Simulation summary

Within PBE0, TiHfSr<sub>3</sub>O<sub>7</sub> (I4mm, no. 107) (ε<sub>biax</sub> = +1.2% in the (001) plane) is found to have a calculated band gap of 4.04 eV.

Within PBEsol, α-quartz SiO2 (P3221) is found to have a calculated band gap of 5.78 eV. As measured, it has a band gap of 8.9 eV (hexagonal, direct).

Within LDA, GeBiInS<sub>4</sub> (I-4m2, no. 119) is found to have a calculated band gap of 0.00 eV.

SnO (stannous oxide) (Cmce, no. 64) was studied in rVV10, where its calculated band gap equals 1.35 eV. Measurements on SnO (P4/nmm) find a band gap of 0.7 eV.

A nanosheet of BiSbSTe<sub>2</sub> was studied in PBE0@PBE, where its calculated band gap equals 2.25 eV.

Within RPBE+SOC, B1 zirconium monocarbide is found to have a calculated band gap of 0.00 eV.

Within PBEsol0, rock-salt PbSe (Fm-3m) is found to have a calculated band gap of 1.05 eV. Experiment gives it a band gap of 0.26 eV (NaCl type, at L).

Pb<sub>3</sub>S<sub>2</sub>Se (P3m1, no. 156) (under 4 GPa) was studied in PBEsol, where its calculated band gap equals 0.32 eV.

A sheet of InCl (on the lattice of InBr) was studied in HSE06@PBE, where its calculated band gap equals 3.63 eV.

Within HSE06@PBE, ordered Sn<sub>0.5</sub>Si<sub>0.5</sub>Se<sub>2</sub> (C2, no. 5) (ε<sub>biax</sub> = -0.5% in the (001) plane) is found to have a calculated band gap of 1.80 eV.

Within LDA, CuAlBr<sub>4</sub> (copper(I) tetrabromoaluminate) (Cmmm, no. 65) is found to have a calculated band gap of 0.61 eV. Experimentally, CuAlBr4 (P-42c) has an optical gap of 4.39 eV (powder, diffuse reflectance onset).

Within PBEsol+SOC, rock-salt GeSe (Fm-3m) (remark: doubtful: so small a gap may close between the k-points) is found to have a calculated band gap of 0.09 eV. When GeSe (orthorhombic, Pnma) is measured, the band gap is 1.1 eV (indirect).

GaB<sub>5</sub>N<sub>4</sub>P<sub>2</sub> (Cm, no. 8) was studied in GFN1-xTB (tight binding) (remark: doubtful: the gap is so narrow that the bands may be crossed or inverted), where its calculated band gap equals 0.14 eV.

SnHfSr<sub>2</sub>O<sub>6</sub> (Fm-3m, no. 225) (under 6 GPa) was studied in PBE, where its calculated band gap equals 4.17 eV.

AlGaAsSb (P3m1, no. 156) (uniaxially strained by +3.6% along [1-100]) was studied in LDA, where its calculated band gap equals 0.00 eV.

Within r²SCAN+rVV10, Ge<sub>2</sub>SbGaS<sub>5</sub> (P3m1, no. 156) is found to have a calculated band gap of 0.27 eV.

Hf3CN2 (P6322) (+2.4% biaxial strain in the (0001) plane) was studied in PBEsol, where its calculated band gap equals 0.00 eV.

ordered In<sub>0.25</sub>Ga<sub>0.75</sub>As (Amm2, no. 38) was studied in PBE (remark: doubtful: so small a gap may close between the k-points), where its calculated band gap equals 0.02 eV. As measured, In0.25Ga0.75As (alloy, F-43m) has a band gap of 1.18 eV (film, strained on GaAs, optical measurement).

InGaS2 (P-6m2) was studied in LDA (VWN), where its calculated band gap equals 0.81 eV.

Within HSE06@PBE, HfGeO4 (Pmmn) is found to have a calculated band gap of 3.16 eV.

Hg<sub>2</sub>CdSTe<sub>2</sub> (P3m1, no. 156) was studied in r²SCAN, where its calculated band gap equals 0.00 eV.

CdZnTe2 (P3m1) (-0.8% biaxial strain in the (0001) plane) was studied in PBE+D3(BJ), where its calculated band gap equals 0.87 eV.

Within GW (G0W0 from PBE), AlLa<sub>3</sub>O<sub>6</sub> (Amm2, no. 38) is found to have a calculated band gap of 4.54 eV.

Within r²SCAN, Ca2F3Cl (R3m) is found to have a calculated band gap of 6.71 eV.